How well do first-principles methods describe C8H16Ba2O14 (P-1)?

Volume. Calculations give 9.64 Å³/atom with r2SCAN+rVV10. Measurements give 9.93 Å³/atom (100 K, diffraction).